Simulation summary

compound, space group, case, observed, functional, remark, result
tetragonal Al2 As1 Ga1 Sb2, I-4m2, -, -, PET-MAD-S 1.6 (machine-learned potential), -, elastic constant C44 43.00 GPa; Poisson's ratio (Hill average) 0.257; Vickers hardness (empirical estimate) 4.869 GPa; longitudinal speed of sound in a polycrystal 4.662 km/s; transverse speed of sound in a polycrystal 2.668 km/s; elastic Debye temperature 294.1 K
rock-salt scandium monosulfide, -, "ε_[001] = +1.6%, uniaxial", -, LDA, -, density of states within about 0.2 eV of the Fermi level 0.522 states/eV per atom; mean Fermi velocity 7.234 10⁵ m/s
rhombohedral PtSnO2 (platinum tin oxide), R-3m, -, -, LDA, -, density of states within about 0.2 eV of the Fermi level 0.481 states/eV per atom; mean Fermi velocity 3.920 10⁵ m/s
zinc-blende beryllium sulfide, F-43m, "ε_[111] = -3%, uniaxial", -, GGA-PBEsol, without LO-TO splitting, top optical phonon 611 cm⁻¹
hexagonal WSi2, P6422, -, "WSi2 (hexagonal, P6222): band gap = 0.4 eV (film, from temperature dependence of resistivity, resistivity versus temperature)", GGA-PBEsol, -, calculated band gap 0.0 eV
cubic tantalum, Im-3m, under an applied pressure of 3 GPa, "Ta (bcc, Im-3m) at ambient pressure: a = 3.3 Å (298 K); Ta (cubic, Im-3m) at ambient pressure: density = 16.6 g/cm³", GGA-PBEsol, -, lattice constant a 3.266 Å; density 17.25 g/cm³; mean distance to the nearest neighbour 2.829 Å; shortest distance from Ta to its first shell of neighbours 2.829 Å; longest distance from Ta to its first shell of neighbours 2.829 Å; change in volume -1.372 %
cubic lanthanum dihydride, -, under biaxial strain of +2% in the (001) plane, unstrained LaH2 (Fm-3m): resistivity = 30 μΩ cm (295 K), r²SCAN, -, resistivity at 300 K 23 μΩ cm
rhombohedral Li4 S1 Se1, R-3m, superlattice with 1/1 periodicity, -, PET-OMat-S (machine-learned potential), -, volume 17 Å³ per atom
cubic rubidium selenide, -, under biaxial strain of -1.5% in the (001) plane, -, GGA-PBEsol, -, lowest optical phonon at the zone centre (negative if imaginary) 78.10 cm⁻¹
tetragonal MgHgS2 (magnesium mercury sulfide), P-4m2, -, -, PET-MAD-S 1.6+D3(BJ) (machine-learned potential), without LO-TO splitting, top optical phonon 359 cm⁻¹
NaI, Fm-3m, -, band gap = 5.8 eV, GLLB-SC, -, calculated band gap 6.7 eV
hcp hafnium, P6_3/mmc, -, "bulk modulus = 109 GPa (hcp, polycrystal, 298 K)", GGA-PBEsol, -, bulk modulus 115 GPa
Ruddlesden-Popper barium orthostannate, I4/mmm, "uniaxial ε_[001] = +1.6%, ε⊥ = 0", -, optB88-vdW, -, mean electron mass 0.36 electron masses
cubic sodium, Im-3m, -, -, revTPSS, -, density of states within about 0.2 eV of the Fermi level 0.461 states/eV per atom; mean Fermi velocity 10.58 10⁵ m/s
NaScS2, R-3m, -, -, LDA, without LO-TO splitting, top optical phonon 345 cm⁻¹
marcasite-type RuAs2, Pnnm, -, volume = 16.61 Å³/atom (diffraction), PW91, -, volume 17 Å³ per atom
SbB3N4, P-43m, -, -, PET-OMAD-S (machine-learned potential), -, volume 8 Å³ per atom
antifluorite lithium telluride, -, -, volume = 22.93 Å³/atom (diffraction), GGA-PBE, -, volume 23 Å³ per atom
LiHF2, I4/mcm, -, -, GGA-PBEsol, without LO-TO splitting, top optical phonon 1800 cm⁻¹
trigonal intermetallic AuCu2In, P-3m1, -, -, PET-MAD-S 1.6 (machine-learned potential), without LO-TO splitting, top optical phonon 212 cm⁻¹
α-germanium telluride, R3m, under biaxial strain of +0.8% in the (0001) plane, "unstrained GeTe (distorted rock salt, R3m): band gap = 0.6 eV", HSE06@PBE, -, calculated band gap 0.8 eV
rock-salt magnesium oxide, -, +3% shear deformation between [110] and [001], -, PBE+D4, -, energy relative to the unstrained cell 4.064 meV/atom; shear stress 4.508 GPa
cubic beryllium telluride, F-43m, "+2.25% equibiaxial strain in (001), other strain components zero", "unstrained BeTe (F-43m): refractive index = 2.65 (at 589 nm); unstrained BeTe (zinc blende, F-43m): electronic permittivity = 7 (298 K, infrared reflection)", GGA-PBE, -, mean electronic relative permittivity 7.459; long-wavelength refractive index (mean over directions) 2.731; birefringence (extraordinary less ordinary index) -0.027
orthorhombic Ag3Sb (silver antimonide), Pmm2, -, volume = 18.93 Å³/atom (diffraction), GGA-PBEsol, -, volume 19 Å³ per atom
ZnAgSb, F-43m, -, -, PET-OMAD-S (machine-learned potential), -, volume 21 Å³ per atom
WMo3, P2/m, -, -, GGA-PBEsol, -, lattice constant a 2.716 Å; lattice constant b 4.434 Å; lattice constant c 5.203 Å; density 12.70 g/cm³; mean distance to the nearest neighbour 2.714 Å; β of the conventional cell 100.1 °
HfGeN2, R3m, -, -, GGA-PBEsol, -, elastic Debye temperature 330.7 K
tetragonal Cd2 Hg1 Se1 Te2, I-4m2, -, -, Stillinger-Weber (force field), -, bulk modulus 46 GPa
L10 TiGa, -, -, -, GGA-PBEsol, -, elastic constant C13 97.75 GPa; elastic constant C33 200.3 GPa; elastic constant C44 117.6 GPa; Drude plasma energy (mean over directions) 4.964 eV; Drude plasma energy (in the basal plane) 5.248 eV; Drude plasma energy (along c) 4.339 eV
tetragonal intermetallic KCdBi, P4/nmm, -, -, GGA-PBEsol, -, energy of formation -0.3 eV per atom
rhombohedral CdSnF6 (cadmium tin fluoride), R-3, -, -, PET-OMAD-S (machine-learned potential), -, shear modulus (Hill average) 14.71 GPa; Young's modulus (Hill average) 33.11 GPa; elastic constant C11 30.47 GPa; elastic constant C12 -5.63 GPa; elastic constant C13 15.52 GPa; elastic constant C33 45.29 GPa
Ti2CS MAX phase, -, under biaxial strain of +1% in the (0001) plane, "unstrained Ti2CS (MAX phase, P63/mmc): band gap = 0 eV (a metal, no gap)", r²SCAN, -, calculated band gap 0.0 eV